First-principles data

compound & space group & case & measured & theory & remark & result \\
\hline
Bi2 La1 Y1 & #166 & -0.5% biaxial strain parallel to (101̄0) & - & hybrid DFT (HSE06) & - & DOS near E_F (about ±0.2 eV) 0.099 states/eV per atom; energy difference ΔE with respect to the unstrained lattice 0.517 meV per atom; average in-plane stress (tensile positive) -0.484 GPa \\
Ir1 Li1 Se2 & #164 & - & - & DFT-PBEsol & without LO-TO splitting & highest-frequency Γ mode without LO–TO splitting 325 cm⁻¹ \\
Cd1 Hg3 Se5 Zn1 & #44 & under an applied pressure of 2 GPa & - & PET-OMAD-S (machine-learned potential) & without LO-TO splitting & highest-frequency Γ mode without LO–TO splitting 212 cm⁻¹ \\
CoNi2Ag & R-3m & - & - & DFT (r2SCAN) & - & net magnetization 0.84 Bohr magnetons per atom \\
B3 In1 N2 Sb2 & #115 & - & - & DFT (r2SCAN) & - & volume per atom 14.2 Å³ per atom \\
Eu2 O2 Se1 & #164 & -1% uniaxial strain parallel to [112̄0] & - & hybrid DFT (HSE06) & - & highest spin moment of any atom 5.972 μB; energy difference ΔE with respect to the unstrained lattice 0.808 meV per atom; σ_uniaxial (tensile > 0) -1.442 GPa \\
Ge2 La2 N1 Sc2 & #139 & - & - & PET-MAD-S 1.6 (machine-learned potential) & - & bulk modulus 63 GPa \\
As2 Au6 O6 S1 Se1 & #146 & - & - & rMS-RPBEl & - & volume per atom 20.7 Å³ per atom \\
RbNaZn2Sb2 & P-3m1 & - & - & DFT (r2SCAN) & - & enthalpy of formation -0.46 eV/atom \\
F8 Sr1 Y2 & #12 & -0.5% uniaxial strain parallel to [001] & - & PET-MAD-S 1.6 (machine-learned potential) & - & energy difference ΔE with respect to the unstrained lattice 0.145 meV per atom; σ_uniaxial (tensile > 0) -0.710 GPa \\
Ba2 Li2 Se5 Zr1 & #12 & - & - & PET-OMat-S (machine-learned potential) & - & bulk modulus 33 GPa \\
S5 Sn4 Te3 & #156 & - & - & rVV10 & - & c33 32.42 GPa; c44 6.17 GPa; Poisson's ratio ν_H in the Hill approximation 0.349 \\
Ag3 Al5 & #10 & - & - & EAM (force field) & doubtful: it relaxed to a cell whose proportions differ from the given one's by over 8% & volume per atom 16.7 Å³ per atom \\
B20 nickel monosilicide & - & +2.4% strain along [111], no Poisson relaxation & - & DFT (LDA) & - & DOS near E_F (about ±0.2 eV) 0.344 states/eV per atom; energy difference ΔE with respect to the unstrained lattice 6.092 meV per atom; σ_uniaxial (tensile > 0) 7.126 GPa \\
Ba1 La4 O10 Sr1 Zn2 & #97 & - & - & HSEsol & doubtful: it includes the strain energy of another functional's geometry & formation energy referenced to the I4/mcm phases of BaLa₂ZnO₅ and SrLa₂ZnO₅ 0.549 meV per atom \\
HfFeGa5 & P4/mmm & -2.4% uniaxial strain along [100] & - & PET-OMAD-S (machine-learned potential) & without LO-TO splitting & highest-frequency Γ mode without LO–TO splitting 318 cm⁻¹ \\
Al3B2As5 & R3m & -1.2% biaxial strain in the (10-10) plane & - & hybrid DFT (HSE06) & - & calculated min. direct gap 1.148 eV; energy difference ΔE with respect to the unstrained lattice 3.683 meV per atom; average in-plane stress (tensile positive) -2.611 GPa \\
L1₂-ordered Pd₃Ag & - & -2.25% (001) biaxial strain, out-of-plane dimension fixed & - & DFT (r2SCAN) & - & ⟨d_NN⟩ 2.731 Å; distance from silver to the closest atom in its first coordination shell 2.731 Å; distance from Ag to its farthest first-shell neighbor 2.763 Å \\
As1 Ba1 Ru1 & #129 & - & - & DFT-PBEsol & - & c33 25.82 GPa; c44 7.01 GPa; Poisson's ratio ν_H in the Hill approximation 0.231 \\
EuCoGe3 & I4mm & - & - & DFT-PBEsol & - & enthalpy of formation -0.60 eV/atom \\
In4 N1 Sb3 & #25 & - & - & DFT (LDA) & doubtful: it includes the strain energy of another functional's geometry & enthalpy of formation 0.06 eV/atom \\
C4 Ge3 Si1 & #6 & - & - & hybrid DFT (HSE06) & - & DOS near E_F (about ±0.4 eV) 0.178 states/eV per atom; maximum zone-centre vibrational frequency of the computational cell 1381 cm⁻¹ \\
Cd2 Hg5 Te7 & #160 & - & - & Stillinger-Weber (force field) & - & Voigt–Reuss–Hill shear modulus 15.89 GPa; Hill-averaged Young's modulus 42.38 GPa; c11 65.70 GPa; c12 31.90 GPa; c13 29.61 GPa; c33 67.85 GPa \\
Ir1 La1 Pd1 Ti2 & #107 & - & - & hybrid DFT (HSE06) & - & volume per atom 20.3 Å³ per atom \\
C2 Ge1 Si9 & #25 & +0.8% uniaxial strain parallel to [100] & - & DFT-PBEsol & - & volume per atom 16.5 Å³ per atom \\
tetragonal rutile vanadium dioxide & - & -1% uniaxial strain parallel to [110] & - & DFT (r2SCAN) & - & net magnetization 0.33 Bohr magnetons per atom \\
Al2 Cd1 Cl8 Zn1 & #1 & - & - & r²SCAN+D3(BJ) & - & volumetric mass density 2.725 g/cm³; ⟨d_NN⟩ 2.195 Å; cell parameter a 6.404 Å; b 6.416 Å; length of lattice vector c 9.079 Å; average distance from Cd to its 4 nearest neighbors 2.660 Å \\
Ca1 In2 Sn2 & #164 & - & - & hybrid DFT (HSE06) & - & calculated band-gap energy 0.00 eV \\
cadmium oxide (CdO) & #186 & - & CdO (Fm-3m): volume 12.95 Å³/atom (diffraction) & DFT (LDA) & - & volume per atom 15.8 Å³ per atom \\
CuCdAlS3 & Cm & +1% biaxial strain in the (001) plane & - & revTPSS & - & calculated band-gap energy 0.77 eV \\
Cd4 S1 Te4 Zn1 & #160 & -1.5% biaxial strain parallel to (112̄0) & - & DFT (r2SCAN) & - & calculated band-gap energy 0.77 eV \\
Ni1 Rh2 & #71 & at the lattice parameters of IrRh₂ & - & HSE12s & - & DOS near E_F (about ±0.2 eV) 0.578 states/eV per atom; spin polarization ratio near the Fermi energy -64.60 %; highest spin moment of any atom 1.424 μB \\